Simulation summary

* BiSbTe3, sheet, two layers, turned 180°, Te over a deeper Te: LDA (VWN) calculated electronic band gap 0.47 eV
* GaAlPt$_2$Hf$_4$ [Pmmm], 1 + 1 superlattice: LAK calculated electronic band gap 0.00 eV
* ZrSeTe, two-dimensional crystal, two layers, turned 180°, Se over Te: PBE+D3(BJ) calculated electronic band gap 0.00 eV
* SnTiSe$_4$ [P3m1]: PBE0 (remark: doubtful: the step to a band edge, which was taken from another method's bands, may not hold here) calculated electronic band gap 1.20 eV
* GaS, sheet, two layers, turned 180°, S over Ga: rev-vdW-DF2 calculated electronic band gap 2.09 eV
* CsCl-type LiAg [Pm-3m]: PBE calculated electronic band gap 0.00 eV
* PdAg [P3m1], 2 + 2 superlattice: revPBE calculated electronic band gap 0.00 eV
* Th2N2BrCl [P21/m], 2 + 2 superlattice: HSE06 calculated electronic band gap 3.71 eV
* WNbS$_2$Se$_2$ [Pm]: rev-vdW-DF2 calculated electronic band gap 0.00 eV
* monoclinic BaSrZn2N2F2 [P21/m], 2 + 2 superlattice: PBE+D3(BJ) calculated electronic band gap 1.33 eV
* Zr$_2$SrBaO$_6$ [P4/mmm]: PBE0@PBE calculated electronic band gap 5.77 eV
* NbSe$_2$, two-dimensional crystal, two layers, turned 180°, Se over a hollow: SCAN calculated electronic band gap 0.00 eV
* AlSb: LDA calculated electronic band gap 1.16 eV; vs experimental value: band gap 1.63 eV (300 K, bulk)
* ordered In$_{0.5}$Al$_{0.5}$P [P$\bar{4}$m2]: GW (G₀W₀@PBEsol) calculated electronic band gap 2.18 eV; vs experimental value: In0.5Al0.5P (alloy, F-43m): smallest direct gap 2.69 eV (film, 5 K)
* CrAlTa$_2$Ti$_4$C$_4$ [P$\bar{6}$m2], 1 + 1 superlattice: PBE calculated electronic band gap 0.00 eV
* SnSi$_2$ [I4$_1$/amd]: PBE0 calculated electronic band gap 1.35 eV
* Cu2ScGaO4 [P-3m1], 1 + 1 superlattice: GW (G₀W₀@PBE) calculated electronic band gap 2.20 eV
* B$_2$S$_2$Te, two-dimensional crystal, two layers, parallel, S over a deeper S: revPBE+D3(BJ) calculated electronic band gap 0.00 eV
* Al$_2$InAs$_2$P [P3m1]: LAK calculated electronic band gap 2.17 eV
* NbTiSiGe [Pmm2]: AM05 calculated electronic band gap 0.00 eV
* AlBSb$_2$ [P$\bar{4}$m2]: HSE06 calculated electronic band gap 0.50 eV
* Cu [Fm-3m]: PBE calculated electronic band gap 0.00 eV; vs experimental value: band gap 0 eV (a metal, no gap)
* Zn$_3$LiNaTe$_4$ [F$\bar{4}$3m], 2 + 2 superlattice: LDA calculated electronic band gap 1.17 eV
* Al$_2$GaScO$_6$ [Cm], 1 + 1 superlattice: PBE calculated electronic band gap 3.74 eV
* BSb, two-dimensional crystal, two layers, turned 180°, Sb over Sb: HSE06 calculated electronic band gap 0.00 eV
* MgCdZn2S3Te [Pmm2], 3 + 3 superlattice: PBE+D3(BJ) calculated electronic band gap 0.66 eV
* MnSSe [P2/m]: HSE06 calculated electronic band gap 0.00 eV
* FeNi [P$\bar{6}$m2]: PW91 calculated electronic band gap 0.00 eV
* rhombohedral In2AlGaO6 [R3], 1 + 1 superlattice: GW (G₀W₀@PBE) calculated electronic band gap 3.37 eV
* MoSe2, sheet, two layers, parallel, Se over a hollow: HSE06@PBE calculated electronic band gap 1.60 eV
* Cu$_4$PtNiCo$_2$ [P4mm], 1 + 1 superlattice: SCAN calculated electronic band gap 0.00 eV
* ordered MoSe$_{1.5}$Te$_{0.5}$ [P3m1]: LDA calculated electronic band gap 0.51 eV; vs experimental value: MoSe1.5Te0.5 (alloy, P63/mmc): optical gap 1.42 eV (1 layer, photoluminescence peak)